{"compound": "ordered Cd0.8Hg0.2Te", "space_group": "P3m1", "method": "PET-MAD-S 1.6 (machine-learned potential)", "remark": "without LO-TO splitting", "highest optical phonon frequency at Γ [cm-1]": 159}
{"compound": "rock-salt NiO", "system": "pressurized to 5 GPa", "method": "MACE-MPA-0 (machine-learned potential)", "remark": "without LO-TO splitting", "highest optical phonon frequency at Γ [cm-1]": 293, "experimental value": "NiO (Fm-3m): highest zone-centre phonon 399 cm⁻¹ (at room temperature, by infrared reflectivity, on a single crystal)"}
{"compound": "ZrHf2Er", "space_group": "Pmm2", "method": "SevenNet-0 (machine-learned potential)", "remark": "without LO-TO splitting", "highest optical phonon frequency at Γ [cm-1]": 113}
{"compound": "MoW2Si6", "space_group": "C222", "system": "(100) in-plane biaxial strain of +0.5%", "method": "PET-OMAD-S (machine-learned potential)", "remark": "without LO-TO splitting", "highest optical phonon frequency at Γ [cm-1]": 404}